Calculated properties

When FeNbO4 (monoclinic, ordered wolframite type, P2/c) is measured, a = 4.65, b = 5.616, c = 4.996 Å (powder, 300 K, XRD Rietveld refinement, on the paper's own axes). We ran DFT (r2SCAN) on wolframite-type FeNbO₄ (-2% biaxial strain parallel to (001)) and found that its length of lattice vector a is 4.566 angstrom, its cell parameter along the b axis is 5.517 angstrom, its unit-cell edge length c is 5.069 angstrom, its density is 5.533 g/cm^3, its mean nearest-neighbour distance is 1.908 angstrom and its shortest Nb–X distance (X in the first shell) is 1.878 angstrom.
We ran PBEsol+DMFT on monoclinic HfNbSnS₆ (Cm, monoclinic) and found that its calculated electronic band gap is 0.00 eV.
When layered perovskite Sr₂Nb₂O₇ (Cmc2₁, orthorhombic) (-3% biaxial strain parallel to (001)) is calculated with DFT (r2SCAN) (remark: doubtful), the hole conductivity effective mass (directional harmonic mean) is 3.018 mₑ.
When rhombohedral MgLa₂TaO₆ (R-3, rhombohedral) ((11-20) plane strained biaxially by -3%, remaining dimensions unchanged) is calculated with PET-MAD-S 1.6 (machine-learned potential), the strain-induced change in total energy is 26.91 meV atom⁻¹ and the average in-plane stress (tensile positive) is -12.23 GPa.
We ran DFT (PBEsol) on rhombohedral CsRb₃Gd₄O₈ (R-3m, rhombohedral) and found that its ΔEf is -2.70 eV/atom.
When cubic Ir₃Ge (Fm-3m, cubic) is calculated with DFT (PBEsol) (remark: without LO-TO splitting), the maximum zone-center phonon frequency (no LO-TO splitting) is 150 cm⁻¹.
We ran r²SCAN+rVV10 on Mo2SbTe3 (P-3m1) and found that its density is 7.979 g/cm^3, its mean nearest-neighbour distance is 2.784 angstrom, its length of lattice vector a is 3.404 angstrom, its unit-cell edge length c is 28.89 angstrom and its ⟨dNN⟩ (Mo site, 6-fold coordination) is 2.777 angstrom.
When tetragonal BaSb₂Nb₂O₉ (I4/mmm, tetragonal) is calculated with rev-vdW-DF2, the average volume per atom is 13.3 Å3/atom.
When rhombohedral Al₄BAs₄Sb (R3m, rhombohedral) is calculated with PET-MAD-S 1.6 (machine-learned potential), the ΔEf is -0.26 eV/atom.
We ran DFT (r2SCAN) on hexagonal Ir₂Te (P6₃/mmc, hexagonal) and found that its ΔEf is 0.33 eV/atom.
When Na6Si2O7 (P2/c) (+1% biaxial strain in the (001) plane) is calculated with DFT (PBEsol), the strain-induced change in total energy is 0.414 meV atom⁻¹ and the average in-plane stress (tensile positive) is 0.540 GPa.
Experimentally, Mg0.5Zn0.5O (alloy, P63mc) has a band gap of 4.5 eV (film). We ran DFT (PBEsol) on orthorhombic ordered Mg₀.₅Zn₀.₅O (Pmmn, orthorhombic) and found that its calculated Eg (direct) is 2.826 eV.